Relaxed structures from a DFT study of Ni on Ta's site in LiTaO3 (R3c)

They can include metastable forms and reference structures, such as a clean host or a free molecule. Learned potentials proposed many of the starting structures, and made any amorphous part.

A periodic cell (Li38NiO114Ta37, atomic moments summing to 0.8 μB), relaxed in r2SCAN with forces of up to 0.12 eV/Å left:
190
Lattice="7.706 10.3812 4.6005 12.8434 -1.483 -4.6005 -5.1374 11.8642 -4.6005" pbc="T T T"
Li 7.713 10.38 -9.052
O 8.332 8.998 -7.474
O 8.625 11.607 -7.467
O 6.207 10.552 -7.445
Li 5.104 8.924 -6.952
Li 10.22 8.964 -6.835
Li 7.689 13.258 -6.826
Ni 7.766 10.41 -6.296
Ta 10.282 5.929 -6.181
Ta 2.563 10.383 -6.191
Ta 10.285 14.835 -6.183
O 4.594 7.523 -5.256
O 4.248 10.162 -5.252
O 9.334 10.187 -5.283
O 7.148 11.865 -5.266
O 12.194 3.014 -5.224
O 9.277 4.601 -5.228
O 6.799 5.723 -5.238
O 11.936 5.717 -5.234
O 9.637 7.444 -5.217
O 1.591 9.052 -5.219
O 11.823 9.085 -5.24
O 6.924 9.173 -5.225
O -0.906 10.172 -5.235
O 1.932 11.906 -5.224
O 12.21 11.926 -5.232
O 4.135 13.494 -5.227
O 9.306 13.522 -5.204
O 6.776 14.595 -5.237
O 11.936 14.639 -5.229
O 9.631 16.371 -5.231
O 11.848 17.962 -5.226
Li 5.212 11.823 -4.681
Li 10.268 2.948 -4.565
Li 2.57 7.398 -4.592
Li 7.753 7.377 -4.576
Li 12.814 7.43 -4.567
Li 0.003 11.869 -4.569
Li 10.246 11.852 -4.642
Li 7.7 16.287 -4.575
Li 12.859 16.327 -4.577
Ta 7.706 4.444 -3.884
Ta 12.828 4.436 -3.864
Ta -0.003 8.887 -3.891
Ta 5.069 8.92 -3.863
Ta 10.22 8.957 -3.941
Ta -2.586 13.335 -3.86
Ta 2.585 13.349 -3.877
Ta 7.704 13.267 -3.936
Ta 12.845 13.342 -3.888
Ta 10.26 17.806 -3.903
Ta 15.434 17.846 -3.85
Ta 10.324 -0.025 -3.838
O 6.144 7.604 -2.972
O 10.913 10.46 -2.952
O 6.043 13.109 -2.963
O 8.653 -0.215 -2.908
O 5.782 1.532 -2.919
O 10.925 1.538 -2.924
O 3.573 3.138 -2.924
O 8.707 3.119 -2.927
O 13.836 3.121 -2.912
O 6.061 4.244 -2.928
O 11.18 4.25 -2.919
O 3.217 6.01 -2.947
O 8.344 5.987 -2.936
O 13.471 5.982 -2.932
O 1.009 7.575 -2.917
O 11.261 7.627 -2.94
O -1.641 8.692 -2.926
O 3.48 8.724 -2.916
O 8.594 8.71 -2.947
O 13.771 8.698 -2.93
O 0.646 10.423 -2.927
O 5.802 10.425 -2.944
O 16.066 10.427 -2.922
O -1.551 12.024 -2.939
O 3.555 12.01 -2.915
O 8.718 12.025 -2.899
O 13.856 12.035 -2.927
O 0.925 13.146 -2.932
O 16.342 13.134 -2.922
O 11.212 13.166 -2.909
O -1.929 14.882 -2.926
O 3.215 14.882 -2.921
O 8.322 14.857 -2.942
O 13.497 14.9 -2.933
O 1.008 16.49 -2.928
O 6.131 16.48 -2.926
O 11.282 16.504 -2.915
O 16.421 16.49 -2.918
O 3.485 17.604 -2.925
O 8.624 17.582 -2.934
O 13.775 17.626 -2.92
O 10.91 19.337 -2.943
Li 7.711 1.476 -2.268
Li -0.01 5.929 -2.266
Li 5.14 5.94 -2.286
Li 15.4 5.944 -2.269
Li 10.267 5.963 -2.291
Li 7.706 10.392 -2.275
Li 12.842 10.388 -2.285
Li 0.006 14.838 -2.276
Li 5.142 14.821 -2.288
Li 10.255 14.839 -2.291
Li 15.427 14.83 -2.276
Li 7.705 19.267 -2.268
Li 2.547 10.394 -2.241
Ta -0.006 2.962 -1.576
Ta 5.139 2.965 -1.574
Ta 10.265 2.97 -1.575
Ta 2.544 7.389 -1.56
Ta 7.701 7.428 -1.595
Ta 12.813 7.429 -1.607
Ta 17.998 7.414 -1.578
Ta 0.013 11.866 -1.595
Ta 5.137 11.873 -1.598
Ta 10.283 11.867 -1.587
Ta 15.434 11.859 -1.571
Ta 2.571 16.338 -1.571
Ta 7.713 16.281 -1.609
Ta 12.865 16.306 -1.609
Ta 5.146 20.779 -1.584
O 6.687 6.105 -0.651
O 1.928 0.057 -0.623
O 4.125 1.655 -0.616
O 1.63 2.751 -0.594
O 6.787 2.759 -0.622
O 4.492 4.502 -0.625
O 9.619 4.494 -0.616
O 1.576 6.07 -0.61
O 11.82 6.098 -0.639
O 4.215 7.221 -0.636
O 9.341 7.215 -0.635
O 14.472 7.209 -0.639
O 1.922 8.936 -0.618
O 17.372 8.929 -0.581
O 7.059 8.953 -0.626
O 12.197 8.955 -0.621
O 4.136 10.539 -0.637
O 9.28 10.548 -0.618
O 14.42 10.538 -0.618
O 19.555 10.534 -0.611
O 17.069 11.634 -0.61
O 1.654 11.656 -0.631
O 6.783 11.657 -0.633
O 11.937 11.662 -0.628
O 4.497 13.396 -0.634
O 9.65 13.406 -0.618
O 14.772 13.393 -0.626
O 1.574 15.007 -0.624
O 6.702 14.977 -0.628
O 11.857 15.034 -0.609
O 4.222 16.11 -0.624
O 9.36 16.099 -0.642
O 7.083 17.832 -0.63
O 1.945 17.864 -0.605
O 4.146 19.471 -0.592
O 1.664 20.562 -0.622
Li 2.575 4.429 0.05
Li 7.696 4.456 0.034
Li 5.139 8.906 0.035
Li 10.271 8.902 0.027
Li 15.423 8.893 0.026
Li 7.714 13.341 0.023
Li 2.569 13.353 0.034
Li 12.848 13.355 0.036
Li 5.145 17.797 0.027
Ta 5.135 5.941 0.711
Ta 10.273 5.939 0.715
Ta 2.58 10.382 0.717
Ta 7.708 10.387 0.718
Ta 12.847 10.389 0.71
Ta 5.143 14.832 0.716
Ta 10.27 14.837 0.718
O 3.49 5.737 1.667
O 5.789 7.469 1.671
O 10.915 7.468 1.675
O 3.58 9.067 1.683
O 8.713 9.063 1.677
O 13.851 9.063 1.682
O 6.061 10.183 1.679
O 11.203 10.184 1.68
O 8.355 11.922 1.673
O 6.142 13.506 1.68
O 8.634 14.632 1.688
O 5.786 16.36 1.668
Li 7.708 7.424 2.347
Li 10.277 11.873 2.341
Li 5.141 11.864 2.354

A periodic cell (Li38NiO114Ta37, charge +2, atomic moments summing to 0.9 μB), relaxed in r2SCAN with forces of up to 0.12 eV/Å left:
190
Lattice="7.706 10.3812 4.6005 12.8434 -1.483 -4.6005 -5.1374 11.8642 -4.6005" pbc="T T T"
O 8.326 9.114 -7.566
O 6.151 10.559 -7.555
O 8.535 11.768 -7.644
Li 5.083 8.926 -6.974
Li 10.27 8.854 -7.019
Li 7.66 13.368 -6.881
Ni 7.661 10.619 -6.575
Ta 10.285 5.932 -6.186
Ta 2.589 10.377 -6.19
Ta 10.286 14.838 -6.191
O 7.066 11.982 -5.429
O 4.323 10.131 -5.269
O 12.192 3.034 -5.228
O 9.271 4.624 -5.225
O 6.815 5.733 -5.219
O 11.929 5.746 -5.216
O 4.619 7.537 -5.222
O 9.634 7.495 -5.207
O 1.609 9.06 -5.2
O 11.708 9.125 -5.231
O -0.903 10.175 -5.231
O 1.96 11.894 -5.219
O 12.198 11.948 -5.223
O 4.132 13.507 -5.21
O 9.318 13.504 -5.227
O 6.784 14.637 -5.247
O 11.936 14.647 -5.223
O 9.648 16.371 -5.224
O 11.861 17.955 -5.216
O 7.52 9.419 -5.114
O 8.709 9.994 -5.105
Li 5.202 11.835 -4.689
Li 10.273 2.987 -4.578
Li 2.525 7.36 -4.606
Li 12.881 7.412 -4.584
Li 0.034 11.851 -4.597
Li 7.719 16.285 -4.562
Li 12.872 16.334 -4.582
Li 7.798 7.252 -4.42
Li 10.386 12.056 -4.418
Ta 7.699 13.284 -3.976
Ta 10.266 0.067 -3.926
Ta 7.705 4.424 -3.875
Ta 0.006 8.886 -3.894
Ta -2.559 13.374 -3.925
Ta 2.573 13.35 -3.869
Ta 12.87 13.383 -3.89
Ta 10.296 17.769 -3.869
Ta 15.417 17.883 -3.867
Ta 12.811 4.444 -3.849
Ta 10.358 8.753 -3.784
Ta 4.966 8.907 -3.785
O 10.903 1.572 -2.957
O 3.207 6.022 -2.954
O 6.173 7.638 -2.994
O 5.805 10.413 -2.967
O 10.881 10.418 -2.992
O 8.729 11.99 -2.988
O 6.052 13.08 -2.996
O 8.314 14.832 -2.963
O 8.653 -0.213 -2.919
O 5.771 1.528 -2.933
O 3.569 3.13 -2.933
O 8.698 3.112 -2.918
O 13.828 3.135 -2.9
O 6.053 4.242 -2.921
O 11.166 4.261 -2.917
O 8.337 5.977 -2.928
O 13.5 5.966 -2.9
O 11.286 7.472 -2.87
O 0.999 7.568 -2.91
O -1.642 8.684 -2.934
O 8.671 8.668 -2.881
O 13.736 8.669 -2.937
O 3.406 8.759 -2.872
O 0.589 10.434 -2.908
O 16.044 10.429 -2.933
O -1.659 12.045 -2.882
O 3.538 12.01 -2.907
O 13.846 12.035 -2.93
O 0.89 13.13 -2.935
O 11.214 13.143 -2.933
O 16.33 13.14 -2.937
O -1.926 14.898 -2.947
O 3.197 14.881 -2.914
O 13.519 14.915 -2.922
O 1.008 16.502 -2.92
O 6.13 16.462 -2.921
O 11.306 16.481 -2.896
O 16.418 16.565 -2.892
O 3.49 17.607 -2.912
O 8.639 17.569 -2.935
O 13.784 17.658 -2.896
O 10.925 19.321 -2.921
Li 7.697 1.47 -2.257
Li -0.028 5.929 -2.273
Li 5.138 5.944 -2.285
Li 15.434 5.918 -2.27
Li 12.838 10.377 -2.285
Li 5.14 14.808 -2.299
Li 10.26 14.82 -2.29
Li 0.008 14.853 -2.284
Li 15.448 14.858 -2.276
Li 7.716 19.262 -2.27
Li 10.24 5.878 -2.197
Li 2.486 10.432 -2.198
Li 7.71 10.372 -2.248
Ta -0.01 2.992 -1.599
Ta 5.138 2.978 -1.588
Ta 10.261 2.968 -1.566
Ta 7.704 7.42 -1.561
Ta 17.978 7.42 -1.585
Ta -0.033 11.899 -1.597
Ta 5.134 11.866 -1.606
Ta 10.27 11.857 -1.586
Ta 15.39 11.874 -1.604
Ta 7.704 16.277 -1.613
Ta 12.887 16.314 -1.578
Ta 2.573 16.356 -1.571
Ta 5.155 20.781 -1.591
Ta 2.516 7.364 -1.534
Ta 12.914 7.386 -1.529
O 1.938 0.079 -0.661
O 6.682 6.09 -0.65
O 19.531 10.563 -0.662
O 11.925 11.623 -0.659
O 4.505 13.4 -0.651
O 9.364 16.072 -0.663
O 1.658 20.573 -0.652
O 4.133 1.639 -0.613
O 6.774 2.743 -0.623
O 1.641 2.783 -0.638
O 4.485 4.493 -0.625
O 9.622 4.508 -0.624
O 1.558 6.052 -0.595
O 11.867 6.087 -0.588
O 4.209 7.214 -0.648
O 9.35 7.201 -0.615
O 14.545 7.224 -0.603
O 1.91 8.925 -0.608
O 7.05 8.945 -0.622
O 12.214 8.925 -0.624
O 17.35 8.943 -0.6
O 9.266 10.542 -0.636
O 14.423 10.538 -0.625
O 4.112 10.55 -0.634
O 1.588 11.633 -0.619
O 6.78 11.647 -0.649
O 17.057 11.674 -0.642
O 9.649 13.389 -0.635
O 14.761 13.399 -0.628
O 1.571 15.012 -0.622
O 6.699 14.983 -0.629
O 11.867 15.034 -0.604
O 4.218 16.127 -0.62
O 7.095 17.832 -0.636
O 1.95 17.885 -0.592
O 4.152 19.494 -0.581
Li 7.695 4.446 0.036
Li 5.125 8.907 0.04
Li 10.278 8.9 0.039
Li 2.565 13.342 0.005
Li 7.702 13.341 0.01
Li 12.83 13.338 0.026
Li 5.146 17.82 0.024
Li 2.568 4.438 0.052
Li 15.446 8.905 0.053
Ta 5.133 5.941 0.711
Ta 10.282 5.934 0.731
Ta 2.561 10.376 0.722
Ta 7.699 10.389 0.721
Ta 12.86 10.373 0.709
Ta 5.129 14.839 0.702
Ta 10.276 14.841 0.713
O 3.483 5.733 1.663
O 5.772 7.476 1.661
O 10.92 7.463 1.686
O 3.563 9.062 1.685
O 8.714 9.07 1.673
O 13.876 9.059 1.693
O 6.05 10.185 1.669
O 11.208 10.172 1.659
O 8.343 11.93 1.658
O 6.141 13.527 1.662
O 8.629 14.647 1.665
O 5.759 16.375 1.682
Li 7.697 7.442 2.336
Li 5.141 11.877 2.297
Li 10.264 11.862 2.297
Li 7.714 10.412 4.553

A periodic cell (Li16NiO48Ta15, charge -3, atomic moments summing to 2 μB), relaxed in r2SCAN with forces of up to 0.48 eV/Å left:
80
Lattice="5.1374 -8.8982 0 -5.1374 -8.8982 0 -5.1374 -2.9661 -9.201" pbc="T T T"
Li -5.146 -11.8 -9.191
Li -7.648 -7.404 -9.193
Li -2.595 -7.439 -9.19
Li 0.003 -11.846 -8.894
Ta -5.134 -14.815 -8.486
Ta -7.726 -10.363 -8.47
Ta -2.553 -10.385 -8.464
Ta -5.117 -5.893 -8.471
O -4.175 -19.452 -7.541
O -4.142 -16.143 -7.516
O -6.776 -15.004 -7.514
O -1.648 -15.027 -7.521
O -4.47 -13.289 -7.52
O -6.687 -11.69 -7.52
O -1.591 -11.672 -7.546
O -4.227 -10.562 -7.518
O -7.04 -8.822 -7.525
O -1.917 -8.82 -7.528
O -4.123 -7.258 -7.522
O -4.483 -4.423 -7.542
Li -5.132 -8.873 -6.91
Li -2.377 -13.277 -6.808
Li -0.034 -9.056 -6.805
Li -2.696 -4.286 -6.79
Ta -2.578 -16.29 -6.191
Ta -5.129 -11.866 -6.189
Ni 0.006 -11.841 -6.225
Ta -2.552 -7.385 -6.184
O -3.54 -17.619 -5.213
O -3.238 -14.787 -5.218
O -6.105 -13.185 -5.219
O -1.066 -13.215 -5.186
O -3.502 -12.028 -5.202
O -5.779 -10.318 -5.221
O -0.646 -10.246 -5.18
O -3.559 -8.722 -5.218
O -6.055 -7.601 -5.218
O -0.921 -7.571 -5.215
O -3.222 -5.89 -5.211
O -3.422 -3.191 -5.177
Li 0.013 -14.732 -4.65
Li -2.511 -10.381 -4.642
Li 2.514 -10.394 -4.644
Li 0.009 -5.909 -4.474
Ta -2.469 -13.322 -3.941
Ta -0.037 -8.97 -3.945
Ta -5.134 -8.881 -3.892
Ta -2.614 -4.346 -3.934
O -1.633 -17.97 -2.908
O -1.565 -14.676 -2.885
O -4.203 -13.548 -2.945
O 0.919 -13.538 -2.895
O -1.914 -11.796 -2.894
O -4.144 -10.204 -2.913
O 1.023 -10.213 -2.9
O -1.66 -9.075 -2.885
O -4.477 -7.363 -2.913
O 0.641 -7.366 -2.943
O -1.567 -5.749 -2.946
O -1.885 -2.896 -2.885
Li 0.006 -11.845 -2.354
Li -2.512 -7.345 -2.251
Li 2.506 -7.375 -2.247
Li 0.032 -3.008 -2.246
Ta 0.005 -5.912 -1.658
Ta 0 -14.83 -1.585
Ta -2.57 -10.354 -1.589
Ta 2.586 -10.364 -1.583
O -0.986 -16.142 -0.608
O -0.641 -13.29 -0.611
O -3.563 -11.7 -0.631
O 1.579 -11.688 -0.61
O -0.921 -10.564 -0.605
O -3.218 -8.844 -0.609
O 1.916 -8.836 -0.628
O -1.011 -7.234 -0.648
O -3.481 -6.108 -0.624
O 1.648 -6.137 -0.644
O -0.632 -4.387 -0.644
O -0.919 -1.661 -0.602

A periodic cell (Li16NiO48Ta15, charge -1), relaxed in r2SCAN with forces of up to 0.23 eV/Å left:
80
Lattice="5.1374 -8.8982 0 -5.1374 -8.8982 0 -5.1374 -2.9661 -9.201" pbc="T T T"
Li -2.563 -16.327 -9.151
Li -2.557 -7.446 -9.178
Li -0.003 -11.834 -8.988
Ta -5.142 -14.822 -8.47
Ta -7.731 -10.397 -8.464
Ta -2.557 -10.407 -8.464
Ta -5.143 -5.915 -8.531
O -4.141 -16.154 -7.488
O -6.765 -15 -7.471
O -1.627 -15.047 -7.474
O -4.461 -13.297 -7.493
O -6.695 -11.714 -7.505
O -4.205 -10.576 -7.48
O -7.071 -8.869 -7.488
O -1.936 -8.822 -7.534
O -4.201 -19.578 -7.439
O -1.517 -11.64 -7.43
O -4.154 -7.199 -7.44
O -4.584 -4.428 -7.378
Li -5.145 -8.878 -6.86
Li -2.451 -13.313 -6.838
Li -0.028 -9.04 -6.827
Li -2.665 -4.347 -6.837
Ni -0.006 -11.863 -6.255
Ta -2.588 -16.327 -6.185
Ta -5.136 -11.866 -6.188
Ta -2.542 -7.437 -6.187
Li -5.102 -5.787 -5.564
O -3.537 -17.639 -5.172
O -3.185 -14.782 -5.202
O -6.148 -13.138 -5.161
O -1.017 -13.091 -5.241
O -0.583 -10.377 -5.238
O -5.77 -10.341 -5.177
O -3.553 -8.739 -5.198
O -6.04 -7.614 -5.227
O -0.91 -7.647 -5.204
O -3.195 -5.908 -5.191
O -3.585 -3.212 -5.227
O -3.55 -12.056 -5.123
Li -7.743 -10.43 -4.703
Li -2.515 -10.418 -4.685
Li 0.005 -5.928 -4.523
Ta -2.46 -13.356 -3.91
Ta -0.011 -8.985 -3.904
Ta -5.133 -8.838 -3.867
Ta -2.692 -4.423 -3.912
Li -5.128 -11.899 -3.113
O -1.942 -2.881 -2.955
O -1.624 -17.962 -2.876
O -1.578 -14.69 -2.859
O -4.175 -13.585 -2.925
O -1.925 -11.84 -2.861
O -4.151 -10.216 -2.9
O -1.659 -9.135 -2.918
O 0.595 -7.396 -2.909
O -1.59 -5.71 -2.897
O 0.921 -13.51 -2.809
O 1.003 -10.211 -2.85
O -4.443 -7.388 -2.838
Li -2.519 -7.411 -2.257
Li -0.016 -11.84 -2.212
Li 2.515 -7.411 -2.246
Ta -0.009 -14.839 -1.579
Ta -2.597 -10.392 -1.586
Ta 2.606 -10.401 -1.585
Ta -0.01 -5.914 -1.611
O -1 -16.151 -0.576
O -0.635 -13.299 -0.579
O 1.594 -11.692 -0.586
O -0.925 -10.587 -0.601
O -3.219 -8.864 -0.593
O 1.949 -8.86 -0.576
O -1.033 -7.243 -0.61
O 1.623 -6.161 -0.595
O -0.649 -4.42 -0.551
O -3.525 -11.691 -0.515
O -3.528 -6.148 -0.535
O -0.925 -1.637 -0.543
Li -0.009 -8.887 -0.003

A periodic cell (Li16NiO48Ta15, charge +3), relaxed in HSE06 with forces of up to 0.16 eV/Å left:
80
Lattice="5.1374 -8.8982 0 -5.1374 -8.8982 0 -5.1374 -2.9661 -9.201" pbc="T T T"
Li -2.619 -16.331 -9.118
Li -5.104 -11.929 -9.145
Li -2.594 -7.4 -9.11
Ta -5.17 -14.852 -8.512
Ta -7.709 -10.419 -8.481
Ta -2.561 -10.408 -8.455
Ta -5.165 -5.898 -8.449
O -4.381 -19.434 -7.673
O -4.609 -13.328 -7.453
O -1.517 -11.791 -7.538
O -4.202 -10.663 -7.47
O -7.142 -8.86 -7.48
O -4.124 -7.199 -7.465
O -4.493 -4.302 -7.534
O -4.137 -16.066 -7.423
O -6.742 -15.104 -7.431
O -1.615 -14.999 -7.424
O -6.816 -11.685 -7.395
O -1.942 -8.922 -7.441
Li -2.691 -13.38 -6.979
Li -5.129 -17.698 -6.935
Li -5.152 -8.911 -6.853
Li -2.569 -4.54 -6.905
Ni 0.033 -11.775 -6.668
Ta -2.528 -16.334 -6.153
Ta -5.17 -11.848 -6.152
Ta -2.624 -7.476 -6.151
Li -5.157 -14.866 -5.591
O -3.604 -17.578 -5.155
O -3.13 -14.721 -5.201
O -6.23 -13.173 -5.188
O -3.518 -12.148 -5.171
O 1.28 -11.901 -5.221
O -0.56 -10.702 -5.203
O -5.801 -10.345 -5.179
O -3.599 -8.768 -5.174
O -0.931 -7.743 -5.208
O -6.058 -7.645 -5.173
O -3.179 -5.901 -5.168
O -0.03 -11.893 -4.663
Li -2.638 -10.444 -4.493
Li 2.549 -10.31 -4.476
Li -5.027 -6.124 -4.4
Ta -5.164 -8.941 -3.834
Ta 0.061 -8.734 -3.761
Ta -2.478 -4.623 -3.76
Ta -2.85 -13.397 -3.726
O -1.581 -14.594 -2.961
O -1.658 -18.051 -2.88
O 0.923 -13.616 -2.933
O -2.006 -11.858 -2.936
O -4.144 -10.227 -2.873
O 0.996 -10.175 -2.893
O -1.61 -9.165 -2.942
O -4.551 -7.389 -2.883
O -2.015 -2.966 -2.93
O 0.69 -7.335 -2.753
O -4.359 -13.503 -2.725
O -1.612 -5.865 -2.734
Li -0.028 -11.885 -2.355
Li -2.649 -7.544 -2.274
Li -2.48 -16.328 -2.249
Li -0.102 -2.877 -2.206
Ta -0.019 -14.821 -1.562
Ta -2.564 -10.421 -1.573
Ta 2.515 -10.415 -1.56
Ta -0.031 -5.946 -1.397
O -1.092 -16.131 -0.665
O -3.165 -8.843 -0.652
O -0.678 -13.315 -0.59
O 1.548 -11.733 -0.582
O -0.932 -10.607 -0.6
O -3.554 -6.154 -0.556
O -0.944 -1.756 -0.636
O -3.576 -11.675 -0.547
O 1.935 -8.903 -0.542
O -0.994 -7.299 -0.479
O 1.609 -6.134 -0.48
O -0.677 -4.43 -0.467
Li -5.149 -8.894 -0.187

A periodic cell (Li16NiO48Ta15, charge +2, net moment 1 μB), relaxed in HSE06 with forces of up to 0.19 eV/Å left:
80
Lattice="5.1374 -8.8982 0 -5.1374 -8.8982 0 -5.1374 -2.9661 -9.201" pbc="T T T"
Li -5.102 -11.94 -9.164
Li -7.693 -7.415 -9.171
Li -2.573 -7.379 -9.139
Ta -5.145 -14.856 -8.48
Ta -7.723 -10.392 -8.468
Ta -2.579 -10.356 -8.484
Ta -5.137 -5.859 -8.476
O -4.324 -19.402 -7.622
O -4.564 -4.238 -7.581
O -4.113 -16.094 -7.473
O -6.783 -15.049 -7.524
O -1.623 -14.99 -7.51
O -4.571 -13.282 -7.522
O -1.57 -11.683 -7.497
O -4.208 -10.627 -7.502
O -7.081 -8.844 -7.516
O -1.985 -8.827 -7.528
O -4.136 -7.153 -7.48
O -6.806 -11.681 -7.397
Li -7.736 -13.409 -7.037
Li -2.671 -13.353 -6.981
Li -5.124 -8.886 -6.862
Li -0.041 -8.862 -6.875
Ni -0.053 -11.636 -6.564
Ta -2.5 -16.313 -6.192
Ta -5.152 -11.871 -6.169
Ta -2.581 -7.406 -6.18
O -0.592 -10.271 -5.42
O -3.525 -17.552 -5.183
O -3.036 -14.694 -5.226
O -6.196 -13.155 -5.164
O -3.475 -12.138 -5.217
O -5.751 -10.336 -5.207
O -3.56 -8.717 -5.208
O -6.024 -7.64 -5.214
O -0.931 -7.603 -5.233
O -3.188 -5.838 -5.202
O -0.161 -12.809 -5.104
O 0.995 -12.275 -5.127
Li -5.086 -14.924 -4.67
Li -2.48 -10.426 -4.721
Li -2.456 -19.072 -4.426
Li -5.046 -6.117 -4.422
Ta -0.007 -8.936 -3.955
Ta -5.1 -8.936 -3.861
Ta -2.759 -13.362 -3.763
Ta -2.477 -4.616 -3.756
O -1.543 -14.605 -2.963
O -1.919 -11.85 -2.96
O 1.02 -10.227 -2.97
O -1.632 -9.17 -2.981
O -2.002 -2.945 -2.981
O -1.63 -18.036 -2.929
O -4.322 -13.556 -2.861
O 0.966 -13.604 -2.877
O -4.131 -10.24 -2.894
O -4.509 -7.383 -2.904
O 0.596 -7.386 -2.92
O -1.588 -5.885 -2.799
Li -2.552 -16.346 -2.351
Li 0.007 -11.887 -2.273
Li -2.615 -7.545 -2.26
Li -0.074 -2.926 -2.209
Ta -0.006 -14.838 -1.552
Ta -2.538 -10.4 -1.602
Ta 2.532 -10.392 -1.584
Ta -0.006 -6.018 -1.473
O -0.939 -1.743 -0.681
O -1.038 -16.152 -0.642
O -0.639 -13.315 -0.598
O -3.561 -11.663 -0.591
O 1.558 -11.703 -0.613
O -0.913 -10.613 -0.635
O 1.941 -8.875 -0.597
O -3.14 -8.843 -0.65
O -3.507 -6.158 -0.588
O 1.663 -6.141 -0.603
O -0.606 -4.443 -0.573
O -0.973 -7.306 -0.504
Li -5.13 -8.912 -0.081

A periodic cell (Li16NiO48Ta15, charge +1), relaxed in HSE06 with forces of up to 0.11 eV/Å left:
80
Lattice="5.1374 -8.8982 0 -5.1374 -8.8982 0 -5.1374 -2.9661 -9.201" pbc="T T T"
Li -5.122 -11.908 -9.166
Li -7.671 -7.412 -9.191
Li -2.582 -7.4 -9.15
Li -5.135 -2.981 -9.19
Ta -5.148 -14.849 -8.481
Ta -7.747 -10.386 -8.452
Ta -2.558 -10.39 -8.473
Ta -5.13 -5.87 -8.48
O -4.558 -4.271 -7.563
O -4.255 -19.456 -7.536
O -4.121 -16.099 -7.478
O -6.786 -15.038 -7.523
O -1.626 -15.007 -7.536
O -4.548 -13.291 -7.519
O -1.56 -11.685 -7.504
O -4.209 -10.617 -7.509
O -7.072 -8.834 -7.521
O -1.968 -8.836 -7.536
O -4.132 -7.18 -7.498
O -6.759 -11.681 -7.443
Li -2.635 -13.341 -6.988
Li -2.62 -4.485 -6.966
Li -5.126 -8.884 -6.879
Li -0.033 -8.921 -6.868
Ni -0.041 -11.727 -6.467
Ta -2.511 -16.31 -6.199
Ta -5.15 -11.861 -6.182
Ta -2.572 -7.422 -6.189
O -0.595 -10.286 -5.373
O -3.526 -17.55 -5.184
O -3.011 -14.68 -5.244
O -6.224 -13.129 -5.197
O -3.473 -12.118 -5.223
O -5.75 -10.33 -5.211
O -3.557 -8.73 -5.215
O -6.024 -7.637 -5.229
O -0.923 -7.611 -5.245
O -3.182 -5.881 -5.202
O -0.292 -12.914 -5.124
O 0.951 -12.29 -5.059
Li -2.486 -10.425 -4.697
Li 0.035 -6.014 -4.605
Li -5.076 -6.028 -4.542
Li -2.472 -19.089 -4.429
Ta -0.025 -8.957 -3.967
Ta -5.103 -8.915 -3.864
Ta -2.698 -13.334 -3.791
Ta -2.534 -4.574 -3.806
O -1.643 -9.142 -2.965
O -2.019 -2.913 -3.006
O -1.633 -18.02 -2.936
O -1.546 -14.606 -2.948
O -4.266 -13.548 -2.893
O -1.928 -11.817 -2.933
O -4.137 -10.223 -2.894
O 1.011 -10.19 -2.94
O -4.506 -7.372 -2.91
O 0.582 -7.359 -2.943
O 0.963 -13.603 -2.847
O -1.584 -5.81 -2.844
Li -2.581 -16.333 -2.345
Li 0.009 -11.874 -2.334
Li -2.595 -7.494 -2.253
Li -0.071 -2.939 -2.219
Ta -0.008 -14.839 -1.556
Ta -2.546 -10.379 -1.591
Ta 2.538 -10.388 -1.587
Ta 0.005 -6.019 -1.506
O -0.936 -1.732 -0.677
O -1.025 -16.159 -0.629
O -0.643 -13.314 -0.594
O -3.557 -11.659 -0.59
O 1.56 -11.697 -0.617
O -0.919 -10.598 -0.624
O 1.937 -8.87 -0.604
O -3.161 -8.832 -0.633
O -3.514 -6.155 -0.581
O 1.657 -6.155 -0.614
O -0.592 -4.422 -0.611
O -0.99 -7.279 -0.544

A periodic cell (Li16NiO48Ta15, net moment 1 μB), relaxed in HSE06 with forces of up to 0.14 eV/Å left:
80
Lattice="5.1374 -8.8982 0 -5.1374 -8.8982 0 -5.1374 -2.9661 -9.201" pbc="T T T"
Li -5.113 -11.849 -9.172
Li -7.676 -7.386 -9.191
Li -2.581 -7.416 -9.171
Li 0.001 -11.85 -9.062
Ta -5.146 -14.818 -8.473
Ta -7.731 -10.376 -8.458
Ta -2.524 -10.382 -8.453
Ta -5.111 -5.867 -8.46
O -4.203 -19.52 -7.456
O -4.124 -16.095 -7.485
O -6.768 -15.009 -7.505
O -1.616 -14.999 -7.52
O -4.509 -13.272 -7.524
O -6.688 -11.651 -7.501
O -4.174 -10.583 -7.503
O -7.074 -8.825 -7.516
O -1.932 -8.818 -7.535
O -4.122 -7.199 -7.504
O -4.54 -4.325 -7.461
O -1.484 -11.638 -7.436
Li -2.574 -13.296 -6.96
Li -5.111 -8.878 -6.881
Li -0.018 -8.951 -6.833
Li -2.638 -4.354 -6.835
Ni 0.075 -11.794 -6.307
Ta -2.529 -16.293 -6.196
Ta -5.125 -11.846 -6.184
Ta -2.564 -7.399 -6.181
O -0.52 -10.355 -5.263
O -3.532 -3.151 -5.269
O -3.526 -17.546 -5.182
O -3.062 -14.681 -5.249
O -6.136 -13.135 -5.209
O -0.776 -13.021 -5.216
O -3.465 -12.064 -5.222
O -5.747 -10.315 -5.218
O -3.552 -8.714 -5.215
O -6.035 -7.61 -5.223
O -0.923 -7.639 -5.233
O -3.18 -5.883 -5.2
Li -2.476 -10.396 -4.702
Li -2.596 -19.272 -4.644
Li -5.079 -5.943 -4.588
Li -0.028 -5.943 -4.549
Ta -5.129 -8.89 -3.871
Ta 0.004 -8.941 -3.928
Ta -2.616 -4.382 -3.925
Ta -2.64 -13.308 -3.836
O -1.62 -17.975 -2.904
O -1.556 -14.605 -2.938
O -4.216 -13.518 -2.897
O 0.921 -13.533 -2.915
O -1.91 -11.802 -2.924
O -4.134 -10.195 -2.897
O 1.017 -10.166 -2.882
O -1.634 -9.108 -2.943
O -4.495 -7.348 -2.913
O 0.592 -7.34 -2.939
O -1.582 -5.679 -2.901
O -1.948 -2.873 -2.94
Li 0.013 -11.831 -2.271
Li -2.556 -7.385 -2.332
Li 2.536 -7.392 -2.286
Li -0.035 -2.938 -2.238
Ta 0.001 -14.813 -1.583
Ta 2.581 -10.367 -1.578
Ta -2.554 -10.347 -1.589
Ta -0.031 -5.947 -1.56
O -1.005 -16.112 -0.617
O -0.624 -13.281 -0.612
O 1.578 -11.668 -0.609
O -3.551 -11.643 -0.587
O -0.923 -10.571 -0.618
O -3.182 -8.829 -0.607
O 1.975 -8.849 -0.573
O -1.026 -7.229 -0.593
O 1.62 -6.159 -0.609
O -3.525 -6.129 -0.573
O -0.594 -4.376 -0.599
O -0.914 -1.678 -0.614
